{"formula": "SiGe5N8", "sg": "Cc", "case": "-1.6% biaxial strain in the (001) plane", "xc": "DFT-PBEsol", "volume [Å³/atom]": 11.8}
{"formula": "3C-SiC", "sg": "F4̄3m", "case": "+2.25% biaxial strain in the (110) plane", "xc": "DFT-PBE", "volume [Å³/atom]": 10.9, "experiment": "unstrained SiC (F-43m): volume 10.35 Å³/atom (diffraction)"}
{"formula": "tetragonal CoCu₃", "sg": "P4/mmm", "xc": "EAM (force field)", "volume [Å³/atom]": 11.7}
{"formula": "spinel MgAl₂S₄", "xc": "SevenNet-0 (machine-learned potential)", "volume [Å³/atom]": 19.1, "experiment": "MgAl2S4 (Pnma): volume 19.10 Å³/atom (diffraction)"}
{"formula": "trigonal Te", "sg": "P3121", "case": "+1.5% biaxial strain in the (11-20) plane", "xc": "PBEsol+D3(BJ)", "volume [Å³/atom]": 30.5, "experiment": "unstrained Te (P3221): volume 33.77 Å³/atom (diffraction)"}
{"formula": "Hg3S2Se", "sg": "P3m1", "case": "at 3 GPa", "xc": "PBEsol+U", "volume [Å³/atom]": 25.4}
{"formula": "TlGaSeTe", "sg": "Ima2", "xc": "MACE-MPA-0 (machine-learned potential)", "volume [Å³/atom]": 30.5}
{"formula": "monoclinic ordered Ge₀.₅Sn₂.₅N₄", "sg": "Pm", "xc": "DFT-PBE", "volume [Å³/atom]": 16.2}
{"formula": "SiGe", "sg": "I-4m2", "xc": "GFN1-xTB (tight binding)", "volume [Å³/atom]": 17.9}
{"formula": "tetragonal YScGa₂N₄", "sg": "I4̄", "xc": "DFT-r2SCAN", "volume [Å³/atom]": 13.7}
{"formula": "orthorhombic ZrNb₂TaSi₈", "sg": "C222", "case": "+2.4% biaxial strain in the (001) plane", "xc": "PET-OMAD-S (machine-learned potential)", "volume [Å³/atom]": 15.3}
{"formula": "Ti2ZnSn", "sg": "Pmmm", "case": "at 4.5 GPa", "xc": "PET-OMat-S (machine-learned potential)", "volume [Å³/atom]": 16.8}
{"formula": "rhombohedral ScZnInO₄", "sg": "R3m", "xc": "PET-OMat-S (machine-learned potential)", "volume [Å³/atom]": 13.1}
{"formula": "α-LiGaO₂", "sg": "R3̄m", "xc": "SevenNet-0 (machine-learned potential)", "volume [Å³/atom]": 9.2, "experiment": "LiGaO2 (Pna21): volume 10.75 Å³/atom (diffraction)"}
{"formula": "tetragonal ordered CdSe₀.₅Te₀.₅", "sg": "P4/mmm", "xc": "DFT (LDA)", "volume [Å³/atom]": 24.1}
{"formula": "orthorhombic ordered SrZr₀.₅Hf₀.₅O₃", "sg": "Amm2", "xc": "SevenNet-l3i5 (machine-learned potential)", "volume [Å³/atom]": 14.5}